According to r²SCAN, α-Nb2C (No. 62) has an energy of formation of -0.59 eV/atom. Experiment gives Nb2C (Mo2C type, hexagonal, P63/mmc) a formation enthalpy of -190 kJ/mol, or -0.6564 eV/atom (298 K).
According to HSE06, Cs1 H4 O5 Sb1 (No. 82) has a calculated least direct gap of 5.05 eV and a density of 4.24 g/cm³.
At the r²SCAN level, Nb2SnC MAX phase (No. 194) shows a root-mean-square Fermi velocity of 6.66 10⁵ m/s.
According to r²SCAN, TlSbS2 (P21) has a density of 5.42 g/cm³, an energy above competing phases of 35 meV/atom and a cohesive energy of 3.02 eV/atom. As measured, TlSbS2 (weissbergite, P-1) has a density of 5.79 g/cm³.
According to r²SCAN+rVV10, As2 He1 Se3 (No. 31) has a volume of 25.6 Å³/atom.
At the r²SCAN+rVV10 level, cubic perovskite CsCaBr3 (Pm-3m) (remark: without LO-TO splitting) shows a top optical phonon of 219 cm-1.
At the PBEsol level, Al2 Ru1 Tc1 (No. 129) shows a volume of 13.6 Å³/atom.
At the perturbation theory for the dielectric response (r²SCAN) level, Mg1 Se1 Te1 (No. 198) shows an electronic permittivity behind the polarons of 7.88.
According to HSE06, Bi1 O2 Pb2 (No. 12) has a calculated least direct gap of 0.95 eV.
At the r²SCAN+rVV10 level, Mo1 Se4 Ta1 (No. 8) shows an energy of formation of -0.83 eV/atom.
At the r²SCAN+rVV10 level, lanarkite (Pb2O(SO4)) shows a density of 7.16 g/cm³, an energy above competing phases of -10 meV/atom and a cohesive energy of 4.51 eV/atom. Measurements on it find a density of 6.92 g/cm³ (lanarkite, single crystal, flotation).
According to derived from harmonic phonons (r²SCAN, with PBEsol's Born charges), Gd(OH)3 (P63/m) has a harmonic heat capacity per volume at 298 K by r2SCAN of 2.94 MJ/(m³·K).
According to r²SCAN, tetragonal TlSe (I4/mcm) has a density of 8.01 g/cm³, an energy above competing phases of -14 meV/atom and a cohesive energy of 2.68 eV/atom. Measurements on it find a density of 8.15 g/cm³ (tetragonal).
According to r²SCAN, Fe1 Rh3 (No. 221) has a net moment of 0.00 μB/atom.
According to r²SCAN, static, by perturbation theory, As1 S2 Tl1 (No. 9) has a powder-averaged static d of 32.66 pm/V and a largest static d for like polarisations of 70.48 pm/V.
At the r²SCAN, of the electrons alone, at long wavelengths level, Ga1 In1 Se4 Zn1 (No. 82) shows a refractive index of 2.610 and a birefringence of 0.033.
At the r²SCANh level, AsP (P3m1) shows a calculated least direct gap of 2.49 eV and a density of 3.48 g/cm³. Measurements on P0.5As0.5 (alloy, Cmce) find a band gap of 0.26 eV (absorption edge from polarised infrared reflection).
At the r²SCAN level, TlHS (Cmc21) shows an electron mass in the lightest direction of 0.30 mₑ, an electron mass in the heaviest direction of 0.37 mₑ, a density-of-states mass of the electrons of 0.53 mₑ, an electrons' distance to the next band at their edge of 0.27 eV, an electrons' least distance to the next band, among the states near their edge of 0.00 eV and a hole mass in the lightest direction of 0.29 mₑ.
At the PBEsol level, Hg4 Pd2 Pr1 Tl3 (No. 119) shows a density of 12.50 g/cm³ and a states at Fermi level of 0.47 per eV per atom.
According to GW (G0W0@r²SCAN), Ag2 Cs3 Li1 Te3 (No. 156) (start: r²SCAN) has a calculated band gap of 1.85 eV.
At the HSE06 with spin-orbit coupling level, ZnGa2SiP4 (I-42m) shows an excess of the least direct gap over the band gap by HSE06 with spin-orbit coupling of 0.00 eV and a narrowing of HSE06's band gap by spin-orbit coupling of 0.02 eV.
According to r²SCAN, from the optical spectrum, Cu3FeS8 (R-3) has a plasma energy of the free electrons of 3.33 eV.
According to anisotropic Eliashberg theory in PBEsol, Po1 Te1 Th2 (No. 225) has a superconducting temperature by anisotropic Eliashberg theory of 0.0 K.
According to r²SCAN+rVV10, Br6 Hf1 Rb2 (No. 87) has a highest vibration at Γ, without the longitudinal shift of 210 cm⁻¹, a strongest Raman line between 120 and 400 cm⁻¹ of 210 cm⁻¹, a scattering efficiency of the strongest Raman line between 120 and 400 cm⁻¹ of 240.2 10⁻⁹ per cm and steradian, a scattering efficiency of all the Raman lines between 120 and 400 cm⁻¹, longitudinal ones aside of 240.7 10⁻⁹ per cm and steradian and a share of the strongest Raman line between 120 and 400 cm⁻¹ in the spectrum's area of 34 %.
At the r²SCAN level, Cu1 La1 Se1 Te1 (No. 11) shows an electronic permittivity of 10.07, a lowest optical vibration at Γ of 47 cm⁻¹ and a top vibration frequency of 200 cm⁻¹.
At the r²SCAN level, Cs2LiIrI6 (Fm-3m) shows a net moment of 0.00 μB/atom.
At the PET-MAD, harmonic, on a structure that the potential relaxed and DFT didn't level, Hg1 Sr2 (No. 123) shows a lowest optical phonon at Γ (negative if imaginary) by a learned potential of 34 cm⁻¹, a highest phonon at Γ without the LO shift by a learned potential of 117 cm⁻¹, a lowest phonon among the waves that double the cell (negative if imaginary) by a learned potential of 15 cm⁻¹, a most imaginary phonon (negative, or 0 if there is none) by a learned potential of 0 cm⁻¹, a top of the phonon spectrum by a learned potential of 127 cm⁻¹ and a mean phonon frequency by a learned potential of 72 cm⁻¹.
According to r²SCAN, averaged at 300 K, ilmenite-type TiSnO3 has a mean hole mass of 0.48 mₑ.
At the r²SCAN level, In1 Li2 Mn1 O4 (No. 123) shows a net moment of 0.00 μB/atom.
According to r²SCAN, As1 In3 S3 (No. 38) has a net moment of 0.00 μB/atom.
At the r²SCAN level, Li2GeO3 (Pna21) shows a net moment of 0.00 μB/atom.
At the PBEsol level, Lu2 Os1 Sc2 (No. 139) shows an energy of formation of -0.11 eV/atom.